Computed values

rVV10 run on chalcopyrite cadmium tin diarsenide finished: bulk modulus = 47 GPa
PET-OMat, Reuss's bound at 300 K, on a structure that the potential relaxed and DFT didn't run on coloradoite (mercury(II) telluride) finished: bulk modulus = 30 GPa; vs experimental value: bulk modulus = 43 GPa (zincblende)
r²SCAN0 run on tetragonal tungsten silicide in I4/mmm finished: bulk modulus = 254 GPa; vs experimental value: bulk modulus = 222 GPa
vdW-DF-cx run on Ba2YCu3O7 in Pmmm finished: bulk modulus = 129 GPa; vs experimental value: bulk modulus = 70.8 GPa (295 K, bulk YBCO with microcracks)
MS2 run on hexagonal titanium aluminium carbide 312 in P6_3/mmc finished: bulk modulus = 169 GPa; vs experimental value: bulk modulus = 165 GPa (sound velocities)
revPBE+D3 run on orthorhombic perovskite scandium orthoaluminate finished: bulk modulus = 213 GPa; vs experimental value: bulk modulus = 218 GPa (isothermal equation of state from diffraction to 5.2 GPa)
HSEsol run on B2 YMg finished: bulk modulus = 46 GPa; vs experimental value: bulk modulus = 42 GPa (Voigt average from measured stiffnesses)
r2SCAN run on gold finished: bulk modulus = 154 GPa; vs experimental value: bulk modulus = 173.2 GPa (298 K, isothermal)
vdW-DF-cx run on orthorhombic OsB2 in Pmmn finished: bulk modulus = 320 GPa; vs experimental value: bulk modulus = 365 GPa (X-ray diffraction under pressure)
HSE06 run on rhombohedral PdCrO2 in R-3m finished: bulk modulus = 193 GPa
vdW-DF3-opt2 run on monazite neodymium(III) phosphate finished: bulk modulus = 124 GPa; vs experimental value: bulk modulus = 127 GPa (polycrystal)
HSE06+D3 run on dimorphite (tetraarsenic trisulfide) finished: bulk modulus = 13 GPa; vs experimental value: bulk modulus = 17 GPa (β, 298 K, isothermal)
revPBE run on gamma′-Ni3Al in Pm-3m finished: bulk modulus = 172 GPa; vs experimental value: bulk modulus = 174.3 GPa (γ')
r²SCAN, under hydrostatic pressure run on scheelite-type BaWO4 in I41/a finished: bulk modulus = 63 GPa; vs experimental value: bulk modulus = 57 GPa (scheelite, powder x-ray diffraction under pressure)
revPBE+D3 run on antiferroelectric orthorhombic lead hafnium oxide finished: bulk modulus = 128 GPa; vs experimental value: bulk modulus = 142 GPa (orthorhombic perovskite)
PET-OMat, Reuss's bound at 300 K, on a structure that the potential relaxed and DFT didn't run on hexagonal rhenium diboride finished: bulk modulus = 329 GPa; vs experimental value: bulk modulus = 360 GPa (hexagonal ReB2, synchrotron powder XRD in diamond anvil cell)
r²SCAN+D3 run on GaV4S8 in F-43m finished: bulk modulus = 87 GPa; vs experimental value: bulk modulus = 116.3 GPa (single crystal, 295 K, single-crystal synchrotron X-ray diffraction in a diamond anvil cell)
HSE06, Reuss's bound, as under hydrostatic pressure run on monoclinic caesium dihydrogen phosphate in P2_1/m finished: bulk modulus = 20 GPa
OFR2 run on antifluorite diberyllium carbide finished: bulk modulus = 198 GPa
PET-OMat, Reuss's bound at 300 K, on a structure that the potential relaxed and DFT didn't run on wurtzite cadmium(II) selenide in P6_3mc finished: bulk modulus = 42 GPa; vs experimental value: bulk modulus = 53 GPa (wurtzite)
MS2 run on antifluorite dimagnesium germanide in Fm-3m finished: bulk modulus = 56 GPa; vs experimental value: bulk modulus = 54.6 GPa (Voigt average from measured stiffnesses)
MS2 run on AlB2-type HfB2 in P6/mmm finished: bulk modulus = 268 GPa; vs experimental value: bulk modulus = 210 GPa (298 K, derived from measured Young's and shear moduli; common value for TiB2, ZrB2 and HfB2)
r²SCAN+D4 run on Nb4AlC3 in P63/mmc finished: bulk modulus = 230 GPa
BLYP, Reuss's bound, as under hydrostatic pressure run on tetragonal CsPb2Br5 in I4/mcm finished: bulk modulus = 7 GPa; vs experimental value: bulk modulus = 11.5 GPa (tetragonal layered, high-pressure diffraction)
AFQMC, under hydrostatic pressure run on diamond (carbon), r2SCAN-optimized structure (remark: in a supercell of 8 atoms, carried to the infinite crystal by the RPA) finished: bulk modulus = 453 GPa; vs experimental value: bulk modulus = 442 GPa (diamond, ultrasonic measurement)
r2SCAN run on rhodochrosite (manganous carbonate) finished: bulk modulus = 110 GPa; vs experimental value: bulk modulus = 108 GPa (compression equation of state)
LAK run on cyanospinel zinc potassium cyanide finished: bulk modulus = 23 GPa
r²SCANh run on CoCO3 in R-3c finished: bulk modulus = 138 GPa; vs experimental value: bulk modulus = 125 GPa (calcite structure, powder, 300 K, high-pressure energy-dispersive XRD)
MS2, Reuss's bound, as under hydrostatic pressure run on rhombohedral calcium subnitride in R-3m finished: bulk modulus = 34 GPa; vs experimental value: bulk modulus = 48.9 GPa (powder, synchrotron XRD in a diamond anvil cell without pressure medium)
optB86b-vdW, Reuss's bound, as under hydrostatic pressure run on m-zirconium oxide finished: bulk modulus = 143 GPa; vs experimental value: bulk modulus = 210 GPa (ZrO2 type, 7-coordinated)
r²SCAN0, Reuss's bound, as under hydrostatic pressure run on tetragonal zircon bismuth orthovanadate in I4_1/amd finished: bulk modulus = 128 GPa; vs experimental value: BiVO4 (C2/c): bulk modulus = 150 GPa
r²SCAN+U run on yttrium iron garnet (Y3Fe5O12) finished: bulk modulus = 165 GPa; vs experimental value: bulk modulus = 163.97 GPa (garnet, cubic, 293 K, adiabatic, from single-crystal elastic constants, ultrasonic pulse)